DFT results

compound	space group	case	measured	theory	calculated bandgap energy [eV]
GeScBiTe4	Cmme	-	-	LDA	0.00
ordered AlAs0.5Sb0.5	#115	on the lattice of Ga2AsSb	-	PBEsol	0.62
ordered Mg2Sn0.5Si0.5O4	#216	-	-	PBE0+D3(BJ)-ATM	5.78
Ag3Sn	#187	at 5 GPa	Ag3Sn (Pmmn) at ambient pressure: band gap 0 eV (a metal, no gap)	WC	0.00
Al3Sb2As	P3m1	-	-	GW (G₀W₀@PBE)	0.80
F2Li	-	two-dimensional crystal, on the lattice of AgF2	-	HSEsol	0.00
GST124 (GeSb2Te4)	-	two-dimensional crystal	-	r2SCAN	0.86
vanadium(V) oxide (V2O5)	#139	on the lattice of Ta2O5	unstrained V2O5 (Pmmn): optical gap 2.31 eV (powder, diffuse reflectance)	AM05	0.00